{"formula": "Ta2Nb3N5", "sg": "R-3m", "xc": "DFT (LDA)", "heat of formation [eV/atom]": -1.6}
{"formula": "Hg2SSe", "sg": "R-3m", "xc": "WC", "density of states within about 0.2 eV of the Fermi energy [states/eV per atom]": 0.470, "average v_F [10⁵ m/s]": 5.834}
{"formula": "CdHgZnTe3", "sg": "P3m1", "xc": "DFT (PBEsol)", "V/N [Å³/atom]": 32}
{"formula": "zinc-blende CuCl", "sg": "F-43m", "case": "started as zinc blende", "xc": "RPBE", "bulk modulus B [GPa]": 38, "lab value": "bulk modulus = 38.1 GPa (powder, high-pressure neutron diffraction)"}
{"formula": "GeSiO4", "sg": "P2_1", "xc": "DFT (r2SCAN)", "conduction-band effective mass [m_0]": 0.58}
{"formula": "Cd4Ca4As3PCl4", "sg": "P-6m2", "xc": "DFT (PBE)", "cell length a [Å]": 9.379, "lattice parameter c [Å]": 6.060, "ρ [g/cm^3]": 3.624, "⟨d_NN⟩ [Å]": 2.690, "shortest P–neighbor distance in the first coordination shell [Å]": 2.639, "d_max from P to its first coordination shell [Å]": 2.639}
{"formula": "InB5N6", "sg": "P3m1", "xc": "PBE+D3(BJ)", "density of states within about 0.4 eV of the Fermi energy [states/eV per atom]": 0.140}
{"formula": "Ba3ZnP2Te", "sg": "P4/mmm", "xc": "DFT (PBE)", "V/N [Å³/atom]": 37}
{"formula": "PdTeSe", "sg": "C2/m", "case": "[010] axis strained by +1.5%, remaining dimensions unchanged", "xc": "DFT (PBE)", "calculated E_gap [eV]": 0.0}
{"formula": "In6PAs2Sb3", "sg": "Pm", "xc": "DFT (PBE)", "calculated E_gap [eV]": 0.0}
{"formula": "ZnGeN2", "sg": "R3m", "xc": "DFT (PBE)", "heat of formation [eV/atom]": 0.0}
{"formula": "NiO", "sg": "Fm-3m", "xc": "DFT (PBE)", "remark": "not the ground state", "density of states within about 0.2 eV of the Fermi energy [states/eV per atom]": 0.629, "average v_F [10⁵ m/s]": 3.424, "spin polarization near the Fermi level [%]": 1.18, "maximum local spin moment [μ_B]": 1.331, "lab value": "ordered moment = 1.81 μB (single crystal, for Ni, form factor extrapolated to Q = 0, neutron diffraction)"}
{"formula": "MgCdGeSiO6", "sg": "R3", "case": "(0001) biaxial strain, ε = +3%", "xc": "DFT (r2SCAN)", "cell length a [Å]": 5.097, "lattice parameter c [Å]": 13.96, "ρ [g/cm^3]": 5.288, "⟨d_NN⟩ [Å]": 1.901, "shortest Mg–neighbor distance in the first coordination shell [Å]": 2.079, "d_max from Mg to its first coordination shell [Å]": 2.228}
{"formula": "Na2V2O3S3", "sg": "R3", "case": "on the lattice of Na2Ta2O3S3", "xc": "hybrid DFT (HSE06)", "maximum local spin moment [μ_B]": 1.447}
{"formula": "alpha-GeSe", "sg": "Pnma", "xc": "SCAN", "calculated smallest valence-to-conduction band gap at the same k-point [eV]": 1.023, "lab value": "smallest direct gap = 1.15 eV (single crystal, room-temperature absorption)"}
{"formula": "Co2CuAl2", "sg": "R-3m", "case": "-1.2% biaxial strain in the (0001) plane", "xc": "DFT (PBE)", "remark": "doubtful", "net magnetic moment μ [μ_B/atom]": 0.5}
{"formula": "TiYTa2O8", "sg": "C2", "xc": "PBEsol+U", "calculated E_gap [eV]": 1.5}
{"formula": "Y2RuAlO6", "sg": "Fm-3m", "xc": "DFT (PBE)", "density of states within about 0.2 eV of the Fermi energy [states/eV per atom]": 0.327, "spin polarization near the Fermi level [%]": -49.32, "maximum local spin moment [μ_B]": 0.507}
{"formula": "Sn3Se2Te", "sg": "I4/mmm", "case": "lattice parameters set to Pb3Se2Te values", "xc": "PET-OMat-S (machine-learned potential)", "remark": "without LO-TO splitting", "top zone-centre optical mode [cm^-1]": 96}
{"formula": "Ga2ScN3", "sg": "P3m1", "case": "lattice parameters set to Ga2AlN3 values", "xc": "hybrid DFT (HSE06)", "calculated E_gap [eV]": 3.9}
{"formula": "MnPtGe", "sg": "P63/mmc", "case": "spins alternating (0001) planes", "xc": "DFT (PBE)", "net magnetic moment μ [μ_B/atom]": 0.0, "lab value": "MnPtGe (P-62c): saturation moment per atom = 1.1 μB (powder, 1.8 K, SQUID magnetometry)"}
{"formula": "SiO2", "sg": "C2/c", "case": "-4.5% uniaxial strain along [010], other dimensions held", "xc": "DFT (PBEsol)", "strain energy per atom [meV/atom]": 7.701, "σ (uniaxial, tension positive) [GPa]": -3.225}
{"formula": "Zn5S4Se", "sg": "R3m", "case": "[1-100] axis strained by +1%, remaining dimensions unchanged", "xc": "DFT (PBEsol)", "conduction-band effective mass [m_0]": 0.15}
{"formula": "BaFeInF7", "sg": "C2/c", "xc": "DFT (r2SCAN)", "net magnetic moment μ [μ_B/atom]": 0.4}